Calculated properties

MgSe2Sn [P63mc], uniaxially strained by +1.6% along [1-100], zero transverse strain; r²SCAN+rVV10 (remark: without LO-TO splitting); maximum zone-center phonon frequency (no LO-TO splitting) 298 cm-1
Pd3Zn [Pm-3m]; HSE06; wavenumber of the lowest-lying optical phonon at the Brillouin zone centre (negative if imaginary) 131.5 cm-1
CGe2Si2 [Cm]; PET-MAD-S 1.6 (machine-learned potential); heat of formation 0.3 eV atom⁻¹
Al2Ga3N4Sb [R3m]; OFR2; calculated E_gap 0.0 eV
Br4Cs2InK [P2/m], 1.5 GPa; PBEsol; calculated E_gap 2.6 eV
AlPdRhZn [P4mm], 6 GPa; HSE06; calculated E_gap 0.0 eV
NbO4Sr2 [I4/mmm]; r²SCAN+D3(BJ); mean atomic volume 14 Å³ per atom
Cu3CdZn2Te6 [P3m1]; r2SCAN; heat of formation -0.3 eV atom⁻¹
O5Sc2Si [Cmc21]; r2SCAN; mean atomic volume 11 Å³ per atom
In2P2S2SeTe5 [P1], uniaxial strain ∥ [010]: +0.5%; PBEsol (remark: doubtful); static relative permittivity 20
CuO3Ta [R-3c]; HSE06; calculated direct gap Eg,dir 2.241 eV; vs experiment: band gap 2.23 eV (powder, diffuse reflectance)
Al2Na2PoTe3 [Fmm2]; vdW-DF-C09; heat of formation -0.7 eV atom⁻¹